Cr5B3 [I4/mcm], compare: mixture
functional: RPBE against the same mixture
RPBE energy relative to the mixture of competing phases: -17 meV/atom

RbF3 [R-3m]
functional: r2SCAN+rVV10
pressure derivative of the average refractive index (dn/dP): 20.78 10⁻³ per GPa
stress-optical constant C_max: 39.52 per TPa
largest longitudinal-mode acousto-optic figure of merit: 51.4 10⁻¹⁵ s³/kg
highest value of the Brillouin figure n⁷p²/(ρv): 567.6 10⁻⁹ m² s/kg

PdTl2 intermetallic [Fm-3m]
functional: r2SCAN meta-GGA
net magnetic moment μ: 0.0 μB/atom

Ni2Po2Cl [R-3m]
functional: r2SCAN meta-GGA
resistivity ρ at 300 K: 25 μΩ·cm

ZnBe2I4Br2 [P-4n2]
functional: r2SCAN+rVV10
atomic volume: 32 A^3/atom

Na2CO3 [Cc]
functional: DFT (PBEsol)
remark: without LO-TO splitting
highest phonon wavenumber at q = 0 (without LO–TO splitting): 1433 1/cm
measured: Na2CO3 (C2/m): highest zone-centre phonon = 1425 cm⁻¹ (film, 80 K, infrared absorption)

InSeCl (indium selenochloride) [R3m]
functional: HSE06+D3
formation energy from the elements: -0.9 eV per atom

sodium chromium selenide NaCrSe2 [R-3m]
functional: r2SCAN meta-GGA
electron DOS mass: 1.15 m0
minimum directional electron effective mass: 0.46 m0
electron effective mass in the heaviest direction: 0.72 m0
energy separation to the next conduction band at the CBM: 1.12 eV
hole DOS mass: 2.46 m0
effective hole mass mh* along the direction of smallest mass: 1.55 m0

SmCoGe2 [Cmcm], element: Co
functional: r2SCAN meta-GGA
average screening-induced shift of the cobalt 2p3/2 level: -0.10 eV

perovskite bismuth indate [Pna2_1]
functional: HSE06 hybrid DFT
computed minimum vertical gap between the valence and conduction bands: 4.37 eV
computed fundamental gap including spin–orbit effects: 3.84 eV
volumetric mass density: 8.71 g/cm3
formation energy with respect to competing phases: 44 meV/atom

BeBrCl [Cmmm]
functional: r2SCAN+rVV10
volumetric mass density: 3.01 g/cm3
formation energy with respect to competing phases: 48 meV/atom
crystal binding energy relative to isolated atoms: 3.60 eV per atom

LiSn intermetallic [P2/m]
functional: linear response in PBEsol
dimensionless e-ph coupling constant: 0.50

LiHfON [Pmmn]
functional: a calculation of effective masses (r2SCAN on HSE06's structure, without spin-orbit coupling)
average effective mass of holes: 0.40 m0
electron DOS mass: 0.85 m0
minimum directional electron effective mass: 0.20 m0
electron effective mass in the heaviest direction: 4.32 m0
energy separation to the next conduction band at the CBM: 1.27 eV
hole DOS mass: 0.73 m0

copper cobalt sulfide CuCoS4 [P2_1/c]
functional: r2SCAN, from the optical spectrum
plasma frequency of the conduction electrons: 2.77 eV

LiTh2N3 [Immm]
functional: r2SCAN+rVV10
net magnetic moment μ: 0.0 μB/atom

ytterbium magnesium fluoride Yb2MgF6 [P2_1/c]
functional: r2SCAN meta-GGA
bulk modulus B: 61 GPa